formula; space group; system; method; result; expt.
Ba1 Mg1 O1 S1; R3m, no. 160; on the lattice of SrMgOS; WC; calculated band gap E_g 2.1 eV; -
Cr2BiBr2I; Pmm2; -; DFT (LDA); calculated band gap E_g 0.0 eV; -
Bi1 Ge2 S5 Sb1; R3m, no. 160; -; vdW-DF-cx; average DOS within approximately ±0.2 eV of the Fermi level 0.135 states/eV per atom; -
RbFe4O5F; C2/m; -; DFT-r2SCAN; maximum atom-resolved spin moment 3.850 μ_B; -
Sr4Ti3O10; I4/mmm; -; PET-OMat-S (machine-learned potential); mean atomic volume 13 A^3/atom; -
Ge2CO6; C2; -; DFT (LDA); calculated band gap E_g 4.1 eV; -
C4 Mo3 Nb3; P4mm, no. 99; at 2.5 GPa; DFT-r2SCAN; "cell parameter a 3.124 Å; unit-cell edge length c 12.49 Å; volumetric mass density 8.370 g/cc; average distance from each atom to its closest neighbor 2.100 Å; minimum distance from C to its nearest neighbors 2.045 Å; maximum first-shell bond length around carbon 2.210 Å"; -
SnSi2O6; C222; -; rigid-ion Morse (force field); mean atomic volume 17 A^3/atom; -
Co1 Ni3; P63/mmc, no. 194; -; PET-OMat-S (machine-learned potential); mean atomic volume 11 A^3/atom; -
In1 Na3 Se2; Pmmm, no. 47; -; DFT-PBE; calculated band gap E_g 0.0 eV; -
As1 Br1 V1; P3m1, no. 156; +2% uniaxial strain along [1-100]; optB88-vdW; magnetic moment per atom 0.3 Bohr magnetons per atom; -
α-quartz GeO2; -; +1.5% uniaxial strain along [11-20]; PW91; calculated band gap E_g 3.1 eV; unstrained GeO2 (hexagonal, quartz type, P3121): band gap = 6.6 eV
Al3 Co1 Ni2; P4/mmm, no. 123; +2% biaxial strain in the (001) plane; DFT-PBEsol; mean atomic volume 12 A^3/atom; -
La2FeAlO6; I4/m; -3% biaxial strain in the (110) plane; MACE-MPA-0 (machine-learned potential); "elastic strain energy 19.75 meV per atom; average in-plane stress (tensile positive) -9.291 GPa"; -
Cd1 Hg1 O7 V2; C2, no. 5; -; DFT (LDA); "volumetric mass density 5.858 g/cc; average of the 6 shortest interatomic distances from the Hg site 2.331 Å"; -
C1 Zr1; P63mc, no. 186; -1% biaxial strain in the (0001) plane; PET-MAD-S 1.6 (machine-learned potential); mean atomic volume 16 A^3/atom; unstrained C1 Zr1 (Fm-3m): volume = 12.98 Å³/atom (298 K, diffraction)